First-principles data

HSEsol predicts that BeAl3As3Se (Pmn21) has a calculated Eg of 2.40 eV.
DFT-r2SCAN gives MgBeTe2 (I-42d) a calculated Eg of 2.58 eV.
r2SCANh gives ZnGa2SnP4 (I-4) a calculated Eg of 1.85 eV.
DFT-r2SCAN predicts that LiPtGa (P63/mmc) has a calculated Eg of 0.00 eV.
rev-vdW-DF2 gives TlF (P-3m1) a calculated Eg of 3.03 eV.
DFT-HSE06 predicts that BeTa2SiO8 (I-4m2) has a calculated Eg of 4.77 eV.
DFT-r2SCAN predicts that LiLaInNbN4 (I-4) has a calculated Eg of 2.36 eV.
DFT-HSE06 gives PdO2 (Pnma) a calculated Eg of 1.89 eV.
an optimally tuned hybrid with spin-orbit coupling predicts that LiCu3H4 (I-42m) has a calculated Eg of 1.37 eV.
DFT-r2SCAN gives CsVW2N6 (I41/a) a calculated Eg of 1.77 eV.
DFT-HSE06 gives Rb2Ce2S5 (Cmce) a calculated Eg of 1.46 eV.
DFT-HSE06 predicts that Li2MgCrRe2B6P12 (P31m) has a calculated Eg of 1.11 eV.
DFT-r2SCAN predicts that B2O3 (Cc) has a calculated Eg of 7.54 eV. Experiment gives B2O3 (phase not stated) a band gap of 9.0 eV.
r2SCAN+U gives Ni3Mo2O6 (C2/m) a calculated Eg of 2.91 eV.
DFT-r2SCAN predicts that ZrNb7 (R-3m) has a calculated Eg of 0.00 eV.
r2SCAN+rVV10 predicts that CoSbS (Pca21) has a calculated Eg of 0.73 eV. Measurements on CoSbS (pararammelsbergite type, Pbca) find a band gap of 0.5 eV (thermal gap, from data above 600 K, resistivity vs temperature).
DFT-HSE06 predicts that BNH (P21/c) has a calculated Eg of 5.30 eV.
DFT-PBEsol predicts that PdP3 (Im-3) has a calculated Eg of 0.00 eV.
optB86b-vdW predicts that CsK8Br (R3m) has a calculated Eg of 0.00 eV.
DFT-r2SCAN gives Na3(CN2)(N3) (Cm) a calculated Eg of 2.70 eV.
DFT-HSE06 predicts that NaCuO (Cmme) has a calculated Eg of 2.42 eV.
DFT-HSE06 gives SiS (Pmma) a calculated Eg of 0.95 eV.
DFT-r2SCAN predicts that Y2GaPb5 (P4/mmm) has a calculated Eg of 0.00 eV.
r2SCAN+rVV10 gives Cs2Ge2Te5 (P213) a calculated Eg of 1.06 eV.
DFT-HSE06 predicts that AgPtRhO4 (Imma) has a calculated Eg of 2.23 eV.
DFT-HSE06 gives CaMgSn3O8 (P63mc) a calculated Eg of 3.84 eV.
r2SCAN+rVV10 predicts that KCuThS3 (Cmcm) has a calculated Eg of 2.21 eV. In the lab, it shows an optical gap of 2.95 eV (at an unstated temperature, by optical spectroscopy).
DFT-r2SCAN predicts that W4Fe5B6 (P4/mbm) has a calculated Eg of 0.00 eV.
DFT-r2SCAN predicts that CsErO2 (I-42d) (remark: 4f levels left out) has a calculated Eg of 3.76 eV.
vdW-DF-cx predicts that 3R-MoSeS (R3m) has a calculated Eg of 0.73 eV. Experimentally, MoSeS (Janus 1H monolayer, P3m1) has an optical gap of 1.75 eV (monolayer, 77 K, photoluminescence).
DFT-HSE06 predicts that AlPO4 (P21) has a calculated Eg of 7.53 eV. In experiments on AlPO4 (phase not stated), the optical gap is 8.1 eV.
DFT-r2SCAN predicts that fergusonite LaNbO4 (C2/c) has a calculated Eg of 4.32 eV. In experiments on LaNbO4 (C2/c), the optical gap is 4.35 eV (from a fit that allows for excitons, at an unstated temperature, by diffuse reflectance, on a powder).